First-principles data

| crystal | symmetry | system | method | result | observed |
|---|---|---|---|---|---|
| PtZr2S3Se3 | P3m1 | - | vdW-DF3-opt2 | calculated smallest direct gap 0.903 eV | - |
| Cu2MgGeS2Te2 | Fmm2 | cell parameters taken from Cu2CdGeS2Te2 | evGW0@r2SCAN | calculated smallest direct gap 0.838 eV | - |
| SbSCl | C2/m | - | HSE03 | calculated smallest direct gap 2.246 eV | - |
| CIN | R3m | - | vdW-DF2 | calculated smallest direct gap 4.060 eV | - |
| Al3NPAs | Imm2 | - | DFT-HSE06 | calculated smallest direct gap 1.212 eV | - |
| ScBiO3 | R-3 | pressure: 2 GPa | DFT-PBEsol | calculated smallest direct gap 2.182 eV | - |
| CdZn3Se4 | P-4m2 | - | WC | calculated smallest direct gap 0.798 eV | CdZn3Se4 (alloy, F-43m): band gap 2.46 eV (film, 15 K, photoluminescence) |
| 2H-MoTe2 | - | uniaxially strained by +1% along [11-20], zero transverse strain | DFT-HSE06 | calculated smallest direct gap 1.368 eV | unstrained MoTe2 (P63/mmc): smallest direct gap 1.03 eV (room-temperature photoluminescence) |
| InAlN2 | R-3m | +3.6% biaxial strain in the (0001) plane, other dimensions held | DSH | calculated smallest direct gap 2.618 eV | Al0.5In0.5N (alloy, wurtzite, P63mc): optical gap 2.56 eV (film, sputtered on sapphire, degenerate n-type 10^20-10^21 cm-3, Burstein-Moss shifted) |
| AuAlS2 | P42/m | - | MN15-L | calculated smallest direct gap 3.891 eV | - |
| ordered Ba0.8Ca0.2Te | I4/mmm | - | rSCAN | calculated smallest direct gap 1.879 eV | - |
| InGaBP3 | P63mc | -3% equibiaxial strain in (0001), other strain components zero | DFT-HSE06 | calculated smallest direct gap 0.785 eV; energy relative to the unstrained cell 22.98 meV/atom; mean in-plane stress, positive in tension -6.890 GPa | - |
| ScInS3 | R3c | on the lattice of ScBiS3 | DFT (LDA) | calculated smallest direct gap 1.448 eV | - |
| C6N4 | P21/c | pressure: 2 GPa | HSEsol | calculated smallest direct gap 2.771 eV | - |
| Lu3AuO6 | P-1 | cell parameters taken from Lu3CuO6 | rev-vdW-DF2 | calculated smallest direct gap 2.239 eV | - |
| NbFe2In | Fm-3m | +2% equibiaxial strain in (110), other strain components zero | DFT-HSE06 | calculated smallest direct gap 1.620 eV; energy relative to the unstrained cell 16.93 meV/atom; mean in-plane stress, positive in tension 9.226 GPa | - |
| KRbO | P4/nmm | - | revPBE0 | calculated smallest direct gap 3.515 eV | - |
| Cd4S2SeTe | I-42m | - | TPSSh | calculated smallest direct gap 1.425 eV | - |
| MgAg2SnTe4 | I-4 | - | DFT-HSE06 | calculated smallest direct gap 1.068 eV | - |
| Pb3SeTe2 | Immm | +2% equibiaxial strain in (001), other strain components zero | GLLB-SC | calculated smallest direct gap 1.327 eV | - |
| monoclinic As2Se3 | - | - | DSH | calculated smallest direct gap 2.434 eV | As2Se3 (phase not stated): smallest direct gap 2.0 eV (single crystal, 300 K, optical absorption) |
| Mg2SnS3O | Cm | - | DD-r2SCANH | calculated smallest direct gap 1.983 eV | - |
| GeSi5C6 | R3 | - | DFT-PBEsol | calculated smallest direct gap 2.512 eV | - |
| Mg2GeSe4 | Fd-3m | - | PBE0 | calculated smallest direct gap 0.878 eV | Mg2GeSe4 (orthorhombic, Pnma): band gap 2.02 eV (single crystal) |
| Cs2Al2As2S | C2/m | at 2 GPa | DFT-HSE06 | calculated smallest direct gap 2.487 eV | - |
| Rb2AuCuSe2 | C2/m | - | evGW0@r2SCAN | calculated smallest direct gap 2.491 eV | - |
| ordered Ag2GeSTe1.5Se0.5 | P1 | - | DFT-r2SCAN | calculated smallest direct gap 0.511 eV | - |
| 3R-WS2 | - | uniaxially strained by +1% along [11-20], zero transverse strain | HLE17 | calculated smallest direct gap 1.683 eV | unstrained WS2 (3R, R3m): smallest direct gap 2.06 eV (77 K, A exciton transition energy, exciton binding not added) |
| wurtzite BeO | - | uniaxially strained by +2% along [11-20], zero transverse strain | DFT-r2SCAN | calculated smallest direct gap 8.275 eV | unstrained BeO (wurtzite, P63mc): band gap 10.6 eV |
| BaNb2O6 | C2/m | under uniaxial strain of -2.4% in the [001] direction | HISS+SOC | calculated smallest direct gap 5.958 eV; energy relative to the unstrained cell 4.022 meV/atom; uniaxial stress, positive in tension -3.579 GPa | unstrained BaNb2O6 (C2221): band gap 3.77 eV (powder, diffuse reflectance) |
| Ba2Ag2SeTeCl2 | P4mm | - | HISS+SOC | calculated smallest direct gap 2.497 eV; hole mass (harmonic mean over directions) 0.540 m_e; shear modulus (Hill average) 17.14 GPa; Young's modulus (Hill average) 44.49 GPa; elastic constant C11 67.59 GPa; elastic constant C12 21.29 GPa | - |
| Ba2RhNbO6 | Fm-3m | - | Hartree-Fock | calculated smallest direct gap 12.86 eV | - |